Simulation summary

Within HISS, the (11-20) surface of AuPd2Ba in R-3m (9.2 Å thin film) is found to have a calculated bandgap of 0.00 eV.
SnAuYCa in F-43m was studied in HSE03, where its Poisson's ratio (Hill) equals 0.277.
Within r2SCAN+D3(BJ)-ATM, the (1 0 0) surface of orthorhombic CuSrO2 (5.4 Å thin film) is found to have a surface energy γ of 1.32 J m-2.
A neutral silicon antisite on the germanium site (Si_Ge) (site 1 of 3) in ordered Ge0.75Si0.25 in P21/m ((001) biaxial strain ε = +2% (a {10-10} plane of the underlying hexagonal structure), 32 atoms per cell, germanium-rich conditions) was studied in MACE-MPA-0 (machine-learned potential), where its formation enthalpy equals 0.06 eV.
Within MACE-MPA-0 (machine-learned potential), a neutral Fe vacancy in Fe3As in Pm-3n (32-atom cell, Fe-rich) is found to have a formation enthalpy of 0.19 eV.
The (0 1 0) surface of ZrInAgTe3 in P21/m (10.2 Å thin film) was studied in HSE06 (remark: doubtful: it includes the strain energy of another functional's geometry), where its surface energy γ equals 0.34 J m-2.
Within optB86b-vdW, an indium-on-hafnium substitution (In_Hf) in HfSi2 (hafnium disilicide) in C2/c (substituted fraction x = 1/10) (remark: doubtful: it includes the strain energy of another functional's geometry) is found to have a substitution energy of 4.78 eV.
Within optB88-vdW, a tungsten-on-bismuth substitution (W_Bi) in BiSc2S in R-3m (substituted fraction x = 1/7) is found to have a density of states N(E) averaged over approximately EF ± 0.4 eV of 0.648 states/eV per atom.
The (10-10) surface of Zn3CuSc3Si2 in P-62m (22.1 Å thin film) was studied in PBEsol, where its surface energy γ equals 1.82 J m-2.
Mo4TaTi in Cmmm was studied in HSE06, where its density of states N(E) averaged over approximately EF ± 0.4 eV equals 0.508 states/eV per atom.
D03 trimanganese silicide was studied in AM05 (remark: doubtful), where its density of states N(E) averaged over approximately EF ± 0.4 eV equals 0.986 states/eV per atom, its spin polarisation in the vicinity of the Fermi level equals 64.17 % and its highest spin moment of any atom equals 2.222 μ_B. Measurements on Mn3Si (Fm-3m) find an ordered moment of 1.72 μB (single crystal, for Mn, single-crystal neutron diffraction).
Within rev-vdW-DF2, a calcium-on-strontium substitution (Ca_Sr) in Al2Mg6Sr in P4/mmm (substituted fraction x = 1/4) is found to have a density of states N(E) averaged over approximately EF ± 0.4 eV of 0.420 states/eV per atom.
Within r²SCAN, an antimony-on-arsenic substitution (Sb_As) in Rh6SrGeAs3 in P-6m2 (substituted fraction x = 1/9) is found to have a substitution energy of 0.47 eV.
A neutral vacancy on the fluorine sublattice (V_F) in Na2CsH2F in Immm (30-site supercell) was studied in HSE06, where its calculated largest Eg near the Fermi energy equals 1.961 eV, its calculated energy of the lowest unoccupied state relative to the highest occupied state equals 0.948 eV, its total magnetization of the cell equals 1 μ_B and its highest spin moment of any atom equals 0.025 μ_B.
The (10-10) surface of C14 Laves phase Mg2Ba (17.0 Å thin film) was studied in LDA, where its work function equals 1.31 eV.
N substituting for O (site 1 of 2) in NaCoNi2O6 in C2/m (1 in 30) was studied in r²SCAN, where its total magnetization of the cell equals 1 μ_B and its highest spin moment of any atom equals 0.493 μ_B.
Within DD-r2SCANH, Ag2BeGeS4 in I-4 is found to have a calculated largest Eg near the Fermi energy of 2.993 eV and a calculated energy of the lowest unoccupied state relative to the highest occupied state of 2.993 eV.
A cobalt-on-copper substitution (Co_Cu) in Cu4HfMg in F-43m (substituted fraction x = 1/16) was studied in LDA, where its density of states N(E) averaged over approximately EF ± 0.4 eV equals 0.503 states/eV per atom.
Sn4Co3 in R-3m was studied in HSE06, where its calculated bandgap equals 0.00 eV.
A neutral vacancy on the lanthanum sublattice (V_La) in AgPd2La3 in R-3c (24-site supercell) was studied in rev-vdW-DF2, where its density of states N(E) averaged over approximately EF ± 0.4 eV equals 0.863 states/eV per atom.
An aluminum-on-tin substitution (Al_Sn) in SnTiS4 in Pnc2 (substituted fraction x = 1/4) was studied in GAM, where its density of states N(E) averaged over approximately EF ± 0.4 eV equals 0.390 states/eV per atom.
A neutral vacancy on the niobium sublattice (V_Nb) (13-fold site) in Nb5S2 in P-1 (Nb-rich limit, 28-atom supercell) was studied in PET-MAD-S 1.6 (machine-learned potential), where its formation enthalpy equals 1.59 eV.
SnFeNbLi in F-43m was studied in r2SCAN+rVV10 (remark: doubtful: it includes the strain energy of another functional's geometry), where its formation energy per atom equals -0.13 eV/atom.
Within HSE06, RbKAsOF5 in Imm2 is found to have an average distance between K and its 12 nearest neighbours of 3.046 angstrom.